Simulation summary

- TaAsO5 (space group P4/n, No. 85): rMS-RPBEl volume 13.2 Å³/atom
- rubidium barium thorium selenide Rb2BaThSe4 (space group P2/m, No. 10): optB86b-vdW heat of formation -1.74 eV atom⁻¹
- intermetallic Cr2Fe (space group P-3m1, No. 164), at 2.5 GPa: DFT-PBEsol (remark: without LO-TO splitting) highest-frequency Γ mode without LO–TO splitting 298 cm-1
- intermetallic BaGa3Al (space group I4mm, No. 107): hybrid DFT (HSE06) heat of formation -0.44 eV atom⁻¹
- intermetallic Mn2CoAl (space group F-43m, No. 216): rev-vdW-DF2 net magnetization 1.65 μB per atom; vs measured: saturation moment per atom = 0.515 μB (polycrystal, 5 K, SQUID VSM magnetisation)
- cubic silicon nitride, applied [001]–[110] shear of +5.4%: DFT-PBEsol (remark: without LO-TO splitting) highest-frequency Γ mode without LO–TO splitting 964 cm-1; vs measured: unstrained Si3N4 (beta, P63/m): highest zone-centre phonon = 1045 cm⁻¹ (ceramic, 300 K, micro-Raman)
- beryllium zinc sulfide BeZn3S4 (space group P-43m, No. 215): PET-OMat-S (machine-learned potential) volume 18.6 Å³/atom
- ordered Cd0.4Hg0.4Zn0.2S (space group I-4m2, No. 119), (001)-plane biaxial strain: -0.5%: DFT-PBEsol volume 23.7 Å³/atom
- hafnium carbide Hf2C (space group R-3m, No. 166): DFT-PBEsol (remark: without LO-TO splitting) highest-frequency Γ mode without LO–TO splitting 609 cm-1
- rubidium copper antimonide Rb5CuSb2 (space group R-3m, No. 166), keeping the K5CuSb2 lattice: GW (G0W0 from PBE) calculated lowest direct bandgap 2.075 eV
- Fe3InSn2 (space group P6/mmm): DFT-PBEsol (remark: not the ground state) compression modulus 118 GPa
- Ga4CO4 (space group I-4): HISS min. optical phonon freq. at Γ (imag. as negative) 168.3 cm-1